Computed values

MACE-MPA-0 (machine-learned potential) run on In3Al3PAs5 (P3m1) finished: volume = 25.9 Å³/atom
HSE06 run on tetragonal RuCu3 (I4/mmm) finished: volume = 12.3 Å³/atom
PBEsol run on orthorhombic MnInNO (Pmc2_1) (remark: not the ground state) finished: volume = 14.2 Å³/atom
LDA run on monoclinic Rh10SnPb (C2/m) finished: volume = 14.3 Å³/atom
HSE06 run on orthorhombic Co4RuWSi4 (Cmmm) finished: volume = 12.0 Å³/atom
HSE06 run on tetragonal Pb2CdSnTe4 (P4mm) finished: volume = 32.5 Å³/atom
r2SCAN run on rhombohedral Al5B2P2As5 (R3m) finished: volume = 19.6 Å³/atom
PET-OMAD-S (machine-learned potential) run on tetragonal ZnAl2SnN4 (I-4) finished: volume = 11.8 Å³/atom
r2SCAN run on orthorhombic Ba4BiAsO8 (Cmmm), uniaxial strain ε = +0.75% along [100] finished: volume = 16.8 Å³/atom
PET-OMAD-S (machine-learned potential) run on tetragonal Hf2PdCu (P4/mmm) finished: volume = 17.0 Å³/atom
MACE-MPA-0 (machine-learned potential) run on trigonal LaZrSbO6 (P312) finished: volume = 14.9 Å³/atom
TPSS run on cubic RhAg (Pm-3m) finished: volume = 15.6 Å³/atom
mBEEF run on cubic ZnAu2Sn (Fm-3m) finished: volume = 18.4 Å³/atom
LDA run on hexagonal YHBr2 (P6_3/mmc), +2.4% (0001) biaxial strain finished: volume = 21.4 Å³/atom
rev-vdW-DF2 run on tetragonal Ta4AlSi (I422) finished: volume = 16.6 Å³/atom
r2SCAN run on trigonal Sc2InGaN4 (P3m1), uniaxial strain ε = -0.8% along [0001] finished: volume = 14.0 Å³/atom
PBEsol run on orthorhombic HfZr2In9 (Fmmm) finished: volume = 21.7 Å³/atom
HSE06 run on In2GaAlP4 (Pm) finished: volume = 23.0 Å³/atom
rev-vdW-DF2 run on SrLi2GeS2Se2 (C2), -1% biaxial strain in the (001) plane finished: volume = 22.4 Å³/atom
rVV10 run on orthorhombic TbSBr (Pmmn) (remark: not the ground state) finished: volume = 29.5 Å³/atom
PBEsol+D3(BJ) run on hexagonal boron trichloride (BCl3) (P6_3/m) finished: volume = 24.3 Å³/atom [experiment: volume 26.21 Å³/atom (diffraction)]
PBEsol run on monoclinic Ag2H6P2IBr (Pm) finished: volume = 17.3 Å³/atom
SG4 run on tetragonal BaCa3Se4 (P4/mmm), at p = 4 GPa finished: volume = 26.2 Å³/atom
PET-MAD-S 1.6+D3(BJ) (machine-learned potential) run on monoclinic La2S2Po (C2/m) finished: volume = 30.4 Å³/atom